{"formula": "Ti₂CuPd₅", "sg": "I4/mmm, no. 139", "case": "(001) plane strained biaxially by -2.4%", "xc": "DFT-r2SCAN", "remark": "without LO-TO splitting", "highest zone-center phonon frequency [cm-1]": 257}
{"formula": "MgCaAuAg", "sg": "F4̄3m, no. 216", "xc": "DFT-HSE06", "remark": "without LO-TO splitting", "highest zone-center phonon frequency [cm-1]": 219}
{"formula": "SrCaMg4Si2Sn2", "sg": "Amm2", "case": "on the lattice of SrCaMg4Ga2Sn2", "xc": "PET-MAD-S 1.6 (machine-learned potential)", "remark": "without LO-TO splitting", "highest zone-center phonon frequency [cm-1]": 298}
{"formula": "ordered Sn₀.₅Ge₀.₅", "sg": "P3m1, no. 156", "xc": "GFN1-xTB (tight binding)", "remark": "without LO-TO splitting", "highest zone-center phonon frequency [cm-1]": 258}
{"formula": "w-BN", "sg": "P6₃mc, no. 186", "case": "(112̄0) plane strained biaxially by -0.5%", "xc": "DFT-r2SCAN", "remark": "without LO-TO splitting", "highest zone-center phonon frequency [cm-1]": 1149, "experiment": "unstrained BN (hexagonal, AA' stacking, P63/mmc): highest zone-centre phonon 1366 cm⁻¹ (Raman spectroscopy)"}
{"formula": "ScCuMnGe₂", "sg": "I4̄m2, no. 119", "xc": "DFT-PBEsol", "remark": "without LO-TO splitting", "highest zone-center phonon frequency [cm-1]": 281}
{"formula": "LiYSe₂", "sg": "P3m1, no. 156", "xc": "DFT-PBEsol", "remark": "doubtful: two programs disagree under PBEsol; without LO-TO splitting", "highest zone-center phonon frequency [cm-1]": 367}
{"formula": "Ge₈SSe₆Te", "sg": "Cmmm, no. 65", "xc": "PET-OMAD-S (machine-learned potential)", "remark": "without LO-TO splitting", "highest zone-center phonon frequency [cm-1]": 178}
{"formula": "Ca₂LaFeO₆", "sg": "Fm3̄m, no. 225", "xc": "DFT-r2SCAN", "remark": "not the ground state; without LO-TO splitting", "highest zone-center phonon frequency [cm-1]": 791}
{"formula": "AlHf₄N₄", "sg": "I4/m, no. 87", "case": "pressure: 8 GPa", "xc": "MACE-MPA-0 (machine-learned potential)", "remark": "without LO-TO splitting", "highest zone-center phonon frequency [cm-1]": 491}
{"formula": "ordered Ti₀.₂Zr₀.₈", "sg": "I4/m, no. 87", "xc": "DFT-HSE06", "remark": "without LO-TO splitting", "highest zone-center phonon frequency [cm-1]": 194}
{"formula": "ZrTe₂S₆", "sg": "C2/m, no. 12", "case": "(001) plane strained biaxially by -1%", "xc": "HSE06+D3(BJ)", "remark": "without LO-TO splitting", "highest zone-center phonon frequency [cm-1]": 330}
{"formula": "KRbPdO₂", "sg": "C2/m, no. 12", "xc": "DFT-HSE06", "remark": "without LO-TO splitting", "highest zone-center phonon frequency [cm-1]": 542}
{"formula": "LiBaN", "sg": "P4₂/mmc, no. 131", "xc": "PET-MAD-S 1.6 (machine-learned potential)", "remark": "without LO-TO splitting", "highest zone-center phonon frequency [cm-1]": 522}
{"formula": "Ni₃PdC", "sg": "Pm3̄m, no. 221", "xc": "HISS", "remark": "without LO-TO splitting", "highest zone-center phonon frequency [cm-1]": 298}
{"formula": "MoRu₄Co", "sg": "R3, no. 146", "xc": "PET-OMat-S (machine-learned potential)", "remark": "without LO-TO splitting", "highest zone-center phonon frequency [cm-1]": 230}
{"formula": "Ca2Pd3Si", "sg": "R-3m", "case": "+2% biaxial strain in the (11-20) plane, other dimensions held", "xc": "PET-OMat-S (machine-learned potential)", "remark": "without LO-TO splitting", "highest zone-center phonon frequency [cm-1]": 227}
{"formula": "MnGaP₂O₈", "sg": "C2, no. 5", "xc": "PET-OMat-S (machine-learned potential)", "remark": "without LO-TO splitting", "highest zone-center phonon frequency [cm-1]": 1096}
{"formula": "SiO₂", "sg": "C2, no. 5", "xc": "DFT (LDA)", "remark": "without LO-TO splitting", "highest zone-center phonon frequency [cm-1]": 1174, "experiment": "SiO2 (P42/mnm): highest zone-centre phonon 966.2 cm⁻¹ (Raman)"}
{"formula": "ZrAl3-type Pd₃In", "case": "uniaxial ε_[001] = +2%, ε_⊥ = 0", "xc": "PET-OMat-S (machine-learned potential)", "remark": "without LO-TO splitting", "highest zone-center phonon frequency [cm-1]": 183}
{"formula": "Cu2CdGeSeTe3", "sg": "Cm", "xc": "DFT-r2SCAN", "remark": "without LO-TO splitting", "highest zone-center phonon frequency [cm-1]": 234}
{"formula": "pyrite-type ZnO₂", "case": "(110) plane strained biaxially by +1%", "xc": "r2SCAN+D4", "remark": "without LO-TO splitting", "highest zone-center phonon frequency [cm-1]": 881}
{"formula": "V₃Ni₂", "sg": "I4/mmm, no. 139", "xc": "PET-OMat-S (machine-learned potential)", "remark": "without LO-TO splitting", "highest zone-center phonon frequency [cm-1]": 299}
{"formula": "Fr3CsBr4Cl4", "sg": "Amm2", "xc": "DFT-r2SCAN", "remark": "without LO-TO splitting", "highest zone-center phonon frequency [cm-1]": 236}